First-principles data

Ca2CdSb2 [Cmc2_1] / DFT (PBEsol) / formation enthalpy: -0.81 eV/atom
Ca2Ni3As4 [P4mm], Pb substituting for As (PbAs) (5-fold site), 1-in-16 replacement / DFT-LDA (remark: doubtful: it includes the strain energy of another functional's geometry) / substitutional energy: 1.46 eV
BaTiO3 [Amm2] / rigid-ion Morse (force field) (remark: doubtful) / volume per atom: 12.8 Å³/atom [observed: volume 12.87 Å³/atom (diffraction)]
Rh2Co5Ni [R3m] / r2SCAN meta-GGA (remark: doubtful: it includes the strain energy of another functional's geometry) / formation enthalpy: 0.05 eV/atom